Simulation summary

With GGA-PBEsol, we obtain for CsNa2 [P63/mmc] a theoretical electronic band gap of 0.00 eV. With r²SCAN, we obtain for ordered Sc₀.₅In₀.₅N (112̄0) [P3m1, trigonal] (slab thickness = 5.3 Å) a theoretical electronic band gap of 1.19 eV. Calculations on ZrMo₂O₈ (zirconium(IV) molybdate) [P3̄m1, trigonal] with r²SCAN+D3(BJ) yield a theoretical electronic band gap of 3.59 eV. With r²SCAN, we obtain for Hf₂TaNb₂C₅ [C2/m, monoclinic] a theoretical electronic band gap of 0.00 eV. With optB88-vdW, we obtain for a sheet of NbWS4 [Pmma] (2 layers) a theoretical electronic band gap of 0.00 eV. Calculations on BeZnSnGeP₄ (100) [I4̄, tetragonal] (slab thickness = 8.1 Å) with GGA-PBEsol yield a theoretical electronic band gap of 0.68 eV. Calculations on the (11-20) surface of Li2TaNbO6 [R-3] (5.2 Å film) with HSE06@PBE yield a theoretical electronic band gap of 5.34 eV. Experiment gives bulk SiC (2H, P63mc) a band gap of 3.2 eV. Calculations on the (10-10) surface of 2H-SiC [P63mc] (16.1 Å film, hydrogen-capped) with GGA-PBE yield a theoretical electronic band gap of 2.55 eV. As measured, bulk MgGeO3 (Pbca) has an optical gap of 5.68 eV (polycrystal, 295 K, diffuse reflectance). With HSE, we obtain for clinopyroxene magnesium metagermanate (001) (slab thickness = 10.2 Å) a theoretical electronic band gap of 4.18 eV. With GGA-PBE, we obtain for NbVN₂ (112̄0) [P6̄m2, hexagonal] (slab thickness = 8.6 Å) a theoretical electronic band gap of 0.00 eV. With LDA, we obtain for PbGa2O4 [Ama2] a theoretical electronic band gap of 3.42 eV. When bulk KI (Fm-3m) is measured, the optical gap is 5.8 eV (lowest absorption peak). With GGA-PBE, we obtain for the (110) surface of KI [Pm-3m] (12.3 Å film) a theoretical electronic band gap of 3.05 eV. Calculations on AlB₂P₃ (110) [Cmc2₁, orthorhombic] (slab thickness = 15.5 Å) with PBE0@PBE yield a theoretical electronic band gap of 2.26 eV. With SCAN, we obtain for Al₂Ga₄P₂As₃Sb [Cm, monoclinic] a theoretical electronic band gap of 0.69 eV. With r²SCAN, we obtain for LT-TiPtGe (110) (slab thickness = 10.5 Å) (remark: doubtful: the gap is so narrow that the bands may be crossed or inverted) a theoretical electronic band gap of 0.11 eV. Measurements on bulk NbSe2 (P-6m2) find a band gap of 0 eV (a metal, no gap). Calculations on a sheet of 4H-NbSe2 [P-6m2] (2 layers) with optB88-vdW yield a theoretical electronic band gap of 0.00 eV.